1. Au₂CdZn (I4/mmm, no. 139): vdW-DF3-opt2 (remark: doubtful: it includes the strain energy of another functional's geometry) enthalpy of formation -0.15 eV per atom
2. CsHgGaF₆ (P312, no. 149): OFR2 (remark: doubtful) harmonic average of the effective mass of holes over crystal directions 7.449 m_e
3. HfTiCu (P4/nmm, no. 129): MGGAC DOS near EF (about ±0.2 eV) 0.453 states/eV per atom
4. C₆Cl₄S₄ (P2₁/c, no. 14): PET-MAD-S 1.6+D3(BJ) (machine-learned potential) GH 3.83 GPa, VRH Young's modulus 10.17 GPa, polycrystalline Poisson's ratio ν (Hill average) 0.327
5. Cs₂CeI₆ (P3̄m1, no. 164): SG4 bulk modulus B 7 GPa
6. K₄HgP₂ (R3̄m, no. 166), -0.5% biaxial strain parallel to (112̄0): LDA energy relative to the unstrained structure 0.236 meV/atom, mean in-plane stress σ∥ (positive = tensile) -0.230 GPa
7. RuCrAs2 (Pmc21), on the lattice of RuCrP2: v2-sregTM DOS near EF (about ±0.2 eV) 0.809 states/eV per atom
8. Ti6CoS2 (P-62m): SevenNet-l3i5 (machine-learned potential) GH 40.30 GPa, VRH Young's modulus 110.3 GPa, elastic constant C11 193.7 GPa, elastic constant C12 136.4 GPa, elastic constant C13 110.9 GPa, elastic constant C33 165.7 GPa
9. CaCuO2 (Cmmm): r2SCAN+D3(BJ) DOS near EF (about ±0.2 eV) 0.271 states/eV per atom
10. Aurivillius-phase barium bismuth niobate: HSE06+D3(BJ) threshold energy for strong absorption (10 per micrometer) 4.387 eV, R(589 nm) 16.99 %, real refractive index (589 nm) 2.402, extinction coefficient at 589 nm 0.000, real refractive index (193 nm) 2.679, extinction coefficient at 193 nm 1.857
11. Ni₅Pd₂Zn (I4/mmm, no. 139): r2SCAN magnetization M 0.40 Bohr magnetons per atom
12. Sc₃CoMn₂ (P4/mmm, no. 123): PET-OMat-S (machine-learned potential) elastic constant C44 56.51 GPa, polycrystalline Poisson's ratio ν (Hill average) 0.224, polycrystalline longitudinal sound velocity 4.643 km/s, shear sound speed (polycrystalline) 2.769 km/s, Debye temperature from elastic constants 357.4 K
13. La₂Au₄Zn₂AlGa (C222, no. 21), under +5.4% shear between [100] and [010]: GAM (remark: doubtful: the k-mesh, or the interpolation on it, may be too coarse) DOS near EF (about ±0.2 eV) 0.716 states/eV per atom
14. V5Se2 (I4/mmm): PBEsol+DMFT largest lasting magnetic moment of any d shell in the paramagnetic regime 0.328 μ_B, max. d-shell μ_inst 1.935 μ_B, effective mass enhancement 1.346
15. RbScTe2 (R-3m): LDA (remark: without LO-TO splitting) maximum zone-center phonon frequency (no LO-TO splitting) 240 cm-1
16. TaNb₂N₃ (Immm, no. 71), at 3 GPa: r2SCAN DOS near EF (about ±0.2 eV) 0.439 states/eV per atom
17. FrKGaAgCl₆ (F4̄3m, no. 216): r2SCAN cell volume per atom 26.7 Å^3/atom
18. Cu₃NO₃Se (R3c, no. 161): PBEsol harmonic average of the effective mass of holes over crystal directions 2.604 m_e, elastic constant C11 64.07 GPa, elastic constant C12 36.15 GPa, elastic constant C13 29.92 GPa, elastic constant C33 46.88 GPa
19. Be₂Ge (Fm3̄m, no. 225): rSCAN DOS near EF (about ±0.2 eV) 0.070 states/eV per atom
20. chalcopyrite silver gallium telluride: r2SCAN theoretical band gap Eg 0.72 eV [experimental value: band gap 1.32 eV]
21. Cd₃Zn₂Se₃Te₂ (Cm, no. 8), under uniaxial strain of -1.5% in the [100] direction: r2SCAN longest Se bond length in the first coordination shell 2.682 Å, mean ε_trans 0.479 %
22. HfSn2S2Te2Se2 (C2/m): HSE06+D3(BJ) theoretical band gap Eg 0.00 eV
23. Ca3As2 (P63/mmc): PET-OMat-S+D3(BJ) (machine-learned potential) lowest optical-branch frequency at the BZ center (negative for an imaginary mode) 36.50 cm-1
24. Ru₂AgCu₅ (P3m1, no. 156): PBEsol (remark: doubtful: the average over energy may be far from the value at the Fermi level itself, and can even change the other way) DOS near EF (about ±0.2 eV) 0.819 states/eV per atom
25. SrMg5Te6 (C2/m): PBEsol enthalpy of formation -0.95 eV per atom
26. Co₃FeSe₄S₄ (C2/m, no. 12): HSE06 (remark: doubtful: it includes the strain energy of another functional's geometry) enthalpy of formation -0.25 eV per atom
27. In₂Te (Cmcm, no. 63), at 4 GPa: PBEsol DOS near EF (about ±0.2 eV) 0.406 states/eV per atom
28. Hf₂ZrCo (Cmc2₁, no. 36), under uniaxial strain of -0.8% in the [100] direction: r2SCAN DOS near EF (about ±0.2 eV) 1.167 states/eV per atom, energy relative to the unstrained structure 0.311 meV/atom, uniaxial stress (tension positive) -0.904 GPa
29. Ge₃SiC₄ (P6̄m2, no. 187): r2SCAN+rVV10 cell parameter a 3.183 Å, c-axis lattice parameter 13.74 Å, calculated density 4.050 g cm⁻³, ⟨dNN⟩ 1.838 Å
30. Co2Ni2AgAl5 (P2/m), at 6 GPa: r2SCAN-L theoretical band gap Eg 0.00 eV
31. Rb₂SeBr₆ (Fm3̄m, no. 225), at the lattice parameters of Rb₂SeCl₆: TASK electron band mass 0.38 m_e
32. Hf₄MgN₂O (P6̄m2, no. 187): SevenNet-0 (machine-learned potential) cell volume per atom 15.0 Å^3/atom